DFT results

Measurements on unstrained Si3N4 (amorphous) find an electronic permittivity of 4.2 and a refractive index of 2.02 (at 633 nm). According to PBE+D3(BJ), willemite-II Si$_{3}$N$_{4}$ (-4.5% biaxial strain in the (110) plane) has a ⟨ε$_{∞}$⟩ of 4.632 and a static refractive index n(0) averaged over directions of 2.152.
As measured, AgInS2 (R-3m) has a volume of 19.76 Å³/atom (diffraction). At the MACE-MPA-0 (machine-learned potential) level, hexagonal AgInS$_{2}$ (space group P6$_{3}$/mmc, No. 194) shows a volume per atom of 20.7 Å^3/atom.
According to PBEsol, LaNaO2 (space group R-3m) has a lowest Γ-point phonon frequency excluding acoustic modes (imaginary reported as negative) of -53.32 cm-1.
According to PBEsol, cubic MnRhNiSn (space group F-43m, No. 216) has a DOS within ~0.2 eV of E$_{F}$ of 0.741 states/eV per atom, a Fermi-surface average of v$_{F}$ of 4.054 10⁵ m/s, a spin polarization near the Fermi level of -31.71 % and a highest spin moment of any atom of 3.489 Bohr magnetons.
At the PBE level, cubic NaGe$_{3}$ (space group Pm-3m, No. 221) (remark: doubtful) shows a Fermi-surface average of v$_{F}$ of 7.330 10⁵ m/s.
According to PBE, tetragonal AlVO$_{4}$ (space group I-4m2, No. 119) (-0.5% biaxial strain in the (100) plane) (remark: doubtful) has an electron effective mass of 0.44 mₑ.
According to rev-vdW-DF2, Ga3N2Sb (space group P3m1) (+2.25% biaxial strain in the (0001) plane) has an energy relative to the unstrained structure of 12.46 meV/atom and an average of the two in-plane principal stresses (tension taken as positive) of 5.189 GPa.
According to PBE+D3(BJ), trigonal PtAs$_{2}$ (space group P-3m1, No. 164) (started as P31m) has a DOS within ~0.4 eV of E$_{F}$ of 0.447 states/eV per atom and an energy difference ΔE vs. the pyrite-type (Pa-3) polymorph of 333.0 meV/atom.
Experiment gives Fe0.25Co0.25Ni0.25Pd0.25 (alloy, Fm-3m) a saturation moment per atom of 1.478 μB (magnetization isotherm at 50 K). At the WC level, PdFeCoNi (space group Pmmm) shows a net magnetic moment μ of 1.42 Bohr magnetons per atom.
According to MACE-MPA-0 (machine-learned potential), monoclinic Sr$_{4}$RhNbO$_{8}$ (space group C2/m, No. 12) has a bulk modulus B of 117 GPa.
At the PBE level, monoclinic Ga$_{4}$P$_{2}$AsSb (space group Cm, No. 8) (+2.25% shear strain between [100] and [010]) shows a nearest-neighbor distance averaged over all atoms of 2.433 Å, a smallest first-neighbour distance of arsenic of 2.440 Å and a longest As–neighbour distance in the first coordination sphere of 2.512 Å.
According to LDA+U, rhodochrosite (manganous carbonate) ((10-10) biaxial strain, ε = -0.5%) (remark: doubtful) has a hole effective mass (harmonic mean over directions) of 2.144 mₑ.
According to PET-OMat-S (machine-learned potential), Y$_{2}$Hf$_{2}$O$_{7}$ pyrochlore has a volume per atom of 13.2 Å^3/atom.
At the rev-vdW-DF2 level, trigonal Sn$_{2}$Si$_{4}$C$_{3}$Ge$_{3}$ (space group P3m1, No. 156) shows a volume per atom of 17.5 Å^3/atom.
As measured, CoCrO4 (Cmcm) has a volume of 11.92 Å³/atom (diffraction). According to revTPSS, CoCrO4 (space group Pnma) (remark: doubtful) has a volume per atom of 10.7 Å^3/atom.
Experimentally, unstrained LiCl (rocksalt, Fm-3m) has an electronic permittivity of 2.7 (long-wavelength electronic). At the PBEsol level, wurtzite LiCl (-2.4% biaxial strain in the (0001) plane) shows a lowest Γ-point phonon frequency excluding acoustic modes (imaginary reported as negative) of 65.39 cm-1 and a ⟨ε$_{∞}$⟩ of 2.566.
At the PBEsol level, a two-dimensional crystal of BiScSeTe$_{2}$ (+4.8% uniaxial strain along a shortest lattice vector, other dimensions held) shows an energy relative to the unstrained structure of 12.90 meV/atom and a 2D uniaxial stress σ (positive in tension) of 2.949 N/m.
At the PBE level, Sc3Y2Al3N8 (space group Cm) (on the lattice of Sc3In2Al3N8) shows an electron effective mass of 0.48 mₑ.
At the r2SCAN level, monoclinic Mg$_{3}$SeTe$_{2}$ (space group C2/m, No. 12) (remark: doubtful) shows an electron effective mass of 0.25 mₑ.
According to SevenNet-l3i5+D3(BJ) (machine-learned potential), monoclinic Y$_{2}$GaAlO$_{6}$ (space group Cm, No. 8) has an E$_{f}$ of -2.91 eV per atom.
According to PET-OMat-S (machine-learned potential), monoclinic HfTiV$_{2}$Si$_{4}$ (space group Pm, No. 6) has a G$_{H}$ of 92.79 GPa, an E$_{VRH}$ of 232.1 GPa, a Poisson's ratio (Hill) of 0.251, a longitudinal wave velocity of the polycrystalline aggregate of 6.686 km s⁻¹, a polycrystalline transverse sound velocity of 3.856 km s⁻¹ and a Debye temperature from elastic constants of 520.9 K.
According to HSE06@PBE, rhombohedral GeSi$_{5}$N$_{8}$ (space group R-3m, No. 166) (-2% biaxial strain in the (0001) plane) has a calculated minimum direct energy gap of 3.970 eV.
According to PBE+U, monoclinic BaSrCo$_{2}$F$_{8}$ (space group P2$_{1}$/m, No. 11) has an E$_{f}$ of -3.27 eV per atom.
At the PET-OMat-S (machine-learned potential) level, rhombohedral BiRuO$_{3}$ (space group R3c, No. 161) shows a volume per atom of 12.4 Å^3/atom.